{"formula": "C4Hf2NbTa", "sg": "Imma", "case": "ordered, space group Imma, 62% unlike pairs", "xc": "PBE", "volume [Å³/atom]": 12}
{"formula": "BaCd2P2", "sg": "P-3m1", "case": "-2.4% biaxial strain in (0001), no Poisson relaxation", "xc": "HSE06@PBE", "calculated smallest direct gap [eV]": 1.496, "experiment": "unstrained BaCd2P2 (P-3m1): band gap 1.46 eV (powder, photoluminescence)"}
{"formula": "ordered Ge0.7Si0.3", "sg": "R3m", "case": "-3% [11-20] uniaxial strain", "xc": "Tersoff (force field)", "volume [Å³/atom]": 21}
{"formula": "CdIn4O8Zn", "sg": "F-43m", "case": "+1.5% uniaxial deformation along [001], cell otherwise fixed", "xc": "r²SCAN", "energy relative to the unstrained cell [meV/atom]": 1.607, "uniaxial stress, positive in tension [GPa]": 2.917}
{"formula": "CsCl-type HfPt", "xc": "r²SCAN+rVV10", "volume [Å³/atom]": 18, "experiment": "volume 16.85 Å³/atom (diffraction)"}
{"formula": "CuAu-type In0.5Ga0.5As", "xc": "LDA", "remark": "without LO-TO splitting", "highest zone-center phonon [cm-1]": 245}
{"formula": "CoFe3Ni8", "sg": "P2/m", "case": "+0.75% [001] uniaxial strain", "xc": "PBE", "lattice constant a [Å]": 5.032, "lattice constant b [Å]": 3.511, "lattice constant c [Å]": 7.965, "density [g/cm³]": 8.641, "mean distance to the nearest neighbour [Å]": 2.492, "shortest distance from Fe to its first shell of neighbours [Å]": 2.479}
{"formula": "ordered Ga0.5Sc0.5N", "sg": "P-6m2", "xc": "PBEsol", "volume [Å³/atom]": 12}
{"formula": "CaO6PbTi2", "sg": "P4mm", "case": "+1.5% [110] uniaxial strain", "xc": "PBE", "remark": "doubtful", "electron effective mass [m_e]": 0.91}
{"formula": "GePt6Si2", "sg": "P-62m", "xc": "PBEsol", "lattice constant a [Å]": 6.621, "lattice constant c [Å]": 3.491, "density [g/cm³]": 16.28, "mean distance to the nearest neighbour [Å]": 2.439, "shortest distance from Pt to its first shell of neighbours [Å]": 2.368, "longest distance from Pt to its first shell of neighbours [Å]": 2.874}
{"formula": "Ge7Pb", "sg": "P3m1", "xc": "SevenNet-0 (machine-learned potential)", "volume [Å³/atom]": 26}
{"formula": "C5Nb3TiW", "sg": "R3m", "xc": "PBEsol", "volume [Å³/atom]": 11}
{"formula": "Bi2Ge2Te5", "sg": "R3m", "case": "(0001)-plane biaxial strain: -1%", "xc": "rev-vdW-DF2", "energy relative to the unstrained cell [meV/atom]": 1.517, "mean in-plane stress, positive in tension [GPa]": -0.737}
{"formula": "ordered AlSe0.5S0.5", "sg": "P-6m2", "xc": "PET-MAD-S 1.6 (machine-learned potential)", "remark": "doubtful: it includes the strain energy of another functional's geometry", "energy relative to the P-3m1 order [meV/atom]": -0.702}
{"formula": "Li7NbO6", "sg": "R3", "case": "(0001)-plane biaxial strain: -1%", "xc": "HSE06@PBE", "calculated smallest direct gap [eV]": 6.141}
{"formula": "VMo3Ge4Si4", "sg": "Imm2", "case": "-1.2% biaxial strain in the (001) plane", "xc": "PBEsol", "calculated band gap [eV]": 0.0}